Cu1 In2 Pt1 Ti2 [#187]
functional: DFT (r2SCAN)
calculated band gap E$_g$: 0.00 eV

Ag1 In4 La1 Mg1 [#123]
functional: WC
atomic volume: 25.0 Å³ per atom

As1 Bi2 Mg4 O12 P1 [#38]
functional: DFT (r2SCAN)
Γ-point frequency of the computational cell's topmost phonon branch: 1109 cm⁻¹

C4 O6 [#14]
functional: evGW0@r2SCAN
calculated smallest valence-to-conduction band gap at the same k-point: 6.643 eV

Ag1 Lu1 S1 Se1 [#166], biaxially strained by -3% in the (11-20) plane
functional: DFT-PBEsol
frequency of the lowest Γ-point optical mode (negative values denote imaginary frequencies): 48.99 cm⁻¹
mean high-frequency relative permittivity: 9.340
orientationally averaged refractive index in the long-wavelength limit: 3.056

YVN2 [P63/mmc]
functional: PET-OMat-S (machine-learned potential)
remark: without LO-TO splitting
ω$_{max}$(Γ): 662 cm⁻¹

Ba1 Cu2 Ge2 Lu1 [#164]
functional: DFT-PBEsol
bulk modulus B: 71 GPa

Bi2 Sr2 Zn1 [#36]
functional: DFT (r2SCAN)
calculated density: 6.421 g cm⁻³
average nearest-neighbour interatomic distance: 3.060 Å
cell length a: 4.775 Å
lattice parameter b: 17.83 Å
lattice parameter c: 8.003 Å
average nearest-neighbor distance at the 4-coordinate Zn site: 2.901 Å

Au2 Rh1 Y1 [#123]
functional: TM
formation energy from the elements: -0.64 eV/atom

V5Mo [P2/m]
functional: PBEsol+DMFT
calculated band gap E$_g$: 0.00 eV

ordered Ga$_{0.25}$Al$_{0.75}$N [#156]
functional: hybrid DFT (HSE06)
calculated band gap E$_g$: 4.72 eV
experiment: Ga0.25Al0.75N (alloy, wurtzite, P63mc): band gap 5.25 eV (film, 300 K, deep-UV photoluminescence)

C1 Mg1 Y3 [#221]
functional: DFT-PBEsol
remark: doubtful
mean free path l$_e$ of conduction electrons at 300 K: 1.249 nm

Fe2 Gd2 Mn1 [#71]
functional: DFT-PBEsol
d$_{max}$ from Gd to its first coordination shell: 3.294 Å

Cd2 Hg1 Mg1 Se4 [#25]
functional: DFT (r2SCAN)
calculated band gap E$_g$: 0.95 eV

VGa3 [I4/mmm]
functional: DFT (r2SCAN)
atomic volume: 14.4 Å³ per atom

Ag1 Ga1 Pd2 Sr1 [#119]
functional: DFT (r2SCAN)
ab-plane electron-phonon resistivity at 300 K: 21.86 uOhm cm
c-axis resistivity due to electron-phonon scattering at 300 K: 77.65 uOhm cm
dimensionless electron–phonon coupling λ$_{el}$-ph: 0.419
mean free path l$_e$ of conduction electrons at 300 K: 7.435 nm

Ag1 Mg1 Pd1 Pt1 [#47]
functional: PET-OMAD-S (machine-learned potential)
remark: without LO-TO splitting
ω$_{max}$(Γ): 253 cm⁻¹

Ca2 Pt1 Se1 [#166]
functional: DFT-PBEsol
frequency of the lowest Γ-point optical mode (negative values denote imaginary frequencies): 89.41 cm⁻¹

Lu2SiS [R-3m]
functional: r2SCAN+SOC
atomic volume: 21.4 Å³ per atom

Sc2NiAl [Pmm2]
functional: PET-OMat-S (machine-learned potential)
remark: without LO-TO splitting
ω$_{max}$(Γ): 352 cm⁻¹

Ag1 Cu3 Mg1 Sc1 [#160]
functional: DFT-PBEsol
density of states within about 0.4 eV of the Fermi energy: 0.522 states/eV per atom
Hill shear modulus: 50.38 GPa
Hill Young's modulus E$_H$: 131.1 GPa
Γ-point frequency of the computational cell's topmost phonon branch: 297.8 cm⁻¹
mixing energy relative to MgScCu$_4$ and MgScAg$_4$ in the F-43m structure: 25.57 meV/atom
Poisson's ratio from the Hill-averaged bulk and shear moduli: 0.301

Ag2 Bi1 Ga1 Te4 [#82]
functional: hybrid DFT (HSE06)
calculated smallest valence-to-conduction band gap at the same k-point: 1.662 eV
hole effective mass (harmonic mean over directions): 0.499 m_0
stiffness matrix element C11: 47.14 GPa
stiffness matrix element C12: 32.78 GPa
stiffness matrix element C13: 33.92 GPa
stiffness matrix element C33: 49.70 GPa

GeSi7 [R3]
functional: DFT-PBEsol
Θ$_D$ (elastic): 551.5 K

Cs2CaMgF6 [Fm-3m]
functional: DFT (LDA)
remark: doubtful
hole effective mass (harmonic mean over directions): 1.893 m_0

C2 F6 O3 [#2], under an applied pressure of 1.5 GPa
functional: PET-OMat-S+D3(BJ) (machine-learned potential)
atomic volume: 11.6 Å³ per atom
experiment: C2 F6 O3 (P-1) at ambient pressure: volume 12.73 Å³/atom (diffraction)

Pb4 S4 Se1 Sr1 [#44]
functional: r2SCAN+rVV10+SOC
atomic volume: 26.9 Å³ per atom

CdZn4Se2Te3 [R3m], +2% uniaxial strain along [1-100], other dimensions held
functional: hybrid DFT (HSE06)
calculated smallest valence-to-conduction band gap at the same k-point: 1.061 eV
E(ε) − E(0): 2.771 meV/atom
tension-positive uniaxial stress: 1.569 GPa

Ir1 Mo1 Si1 [#74]
functional: rVV10
remark: doubtful: it includes the strain energy of another functional's geometry
formation energy from the elements: -0.19 eV/atom

Ca2SeTe [P-6m2]
functional: PBE0+SOC
atomic volume: 36.2 Å³ per atom

K3TaSeTe3 [R3m]
functional: hybrid DFT (HSE06)
frequency of the lowest Γ-point optical mode (negative values denote imaginary frequencies): 43.75 cm⁻¹

Ba1 Bi2 Mn2 [#139], under an applied pressure of 2 GPa
functional: BEEF-vdW
atomic volume: 28.7 Å³ per atom

2H-SiC, +1.2% axial strain in the [1-100] direction
functional: rSCAN
atomic volume: 10.4 Å³ per atom
experiment: unstrained SiC (P63mc): volume 10.34 Å³/atom (diffraction)